crystal & symmetry & theory & result & lab value \\
\hline
half-Heusler MnNiSb & F$\bar{4}$3m, #216 & AM05 & lattice parameter along the a axis 5.815 Å & a = 5.92 Å (C1_b half-Heusler) \\
L10 iron platinum & - & r2SCAN+rVV10, corrected for spin-orbit coupling & ΔE$_f$ -0.32 eV per atom & formation enthalpy = -45.9 kJ/mol (give or take 0.02) \\